First-principles data

crystal, symmetry, case, theory, remark, result, measured
Hf4CoIr3Sb4, No. 215, uniaxial strain ε = -3% along [111], PBEsol, -, conduction-band effective mass 1.85 mₑ, -
Nb3MoCo8, P-4m2, at 3 GPa, PBE, -, calculated electronic band gap 0.00 eV, -
zirconium triselenide (ZrSe3), No. 11, uniaxial strain ε = +1% along [010], PBE+D3(BJ), -, mean density of states in a window of roughly ±0.2 eV centred on EF 0.081 states/eV per atom; strain energy per atom 0.665 meV/atom; longitudinal stress in uniaxial tension (+) or compression (−) 1.130 GPa, -
alpha-LiAlO2, R-3m, +1.2% biaxial strain in the (0001) plane, PBEsol, without LO-TO splitting, maximum zone-center phonon frequency (no LO-TO splitting) 699 cm⁻¹, -
InAl3N4, No. 8, -, r2SCAN, -, conduction-band effective mass 0.26 mₑ, -
lithium cobalt oxide (LiCoO2), No. 186, -, rSCAN, -, atomic volume 8.0 Å^3/atom, "LiCoO2 (R-3m): volume = 8.04 Å³/atom (298 K, diffraction)"
Ca2TiBiO6, No. 225, -, r2SCAN, doubtful: it includes the strain energy of another functional's geometry, ΔEf -2.48 eV/atom, -
zirconium titanate (ZrTiO4), No. 115, under 6 GPa, PBEsol, doubtful, reciprocal of the direction-averaged inverse hole effective mass 1.156 mₑ, -
Ta3Mo, No. 123, "(001) biaxial strain, ε = -0.75%", EAM (force field), -, lowest zone-center optical phonon frequency (negative if imaginary) 85.70 cm⁻¹, -
SrAg5, No. 191, -, PBEsol, -, ρλ product along [001] 8.014 10⁻¹⁶ Ω m², -
MgHf2O5, No. 63, -, PBEsol, -, atomic volume 13.1 Å^3/atom, -
PbGeCl2I2, R-3m, -, LDA, -, ΔEf -1.14 eV/atom, -
SnSi2Ge3, No. 156, -, PET-OMat-S (machine-learned potential), -, ΔEf 0.08 eV/atom, -
zinc metasilicate (ZnSiO3), No. 72, "input symmetry Ibam, SG 72", r2SCAN, doubtful: it includes the strain energy of another functional's geometry, ΔEf -2.48 eV/atom, ZnSiO3 (phase not stated): formation enthalpy = -1260 kJ/mol (298 K)
Al3B3N5P, No. 38, -, PBEsol, -, conduction-band effective mass 0.43 mₑ, -
Au3InBi, No. 10, "(001) biaxial strain, ε = -3%", PBEsol, -, unit cell dimension a 5.837 Å; b-axis length 4.619 Å; c lattice constant 8.189 Å; mass density 13.76 g/cm3; avg. NN distance rNN 2.799 Å; minimum distance from Au to its nearest neighbors 2.738 Å, -